First-principles data

YTeF (No. 63)
functional: PBEsol
volume per atom: 24.0 Å3/atom

InCuPtHf (No. 216)
functional: LDA
volume per atom: 16.2 Å3/atom

Ge2Si3 (P63/mmc)
functional: HSE06
volume per atom: 18.4 Å3/atom

Lu2YLa3Se3S3 (No. 8)
functional: r²SCAN
volume per atom: 24.0 Å3/atom

4H-Ge (P63/mmc), +3.6% biaxial strain in the (11-20) plane
functional: Tersoff (force field)
volume per atom: 23.9 Å3/atom
measured: unstrained Ge (Fd-3m): volume = 22.64 Å³/atom (298 K, diffraction)

Pt6TaSi4 (No. 187)
functional: r2SCAN+SOC
volume per atom: 15.1 Å3/atom

MoCs2OBr5 (No. 107), +1.5% isotropic strain within the (001) plane
functional: AM05
volume per atom: 35.1 Å3/atom

Pt3Zr5 (No. 115)
functional: HSE06
volume per atom: 18.9 Å3/atom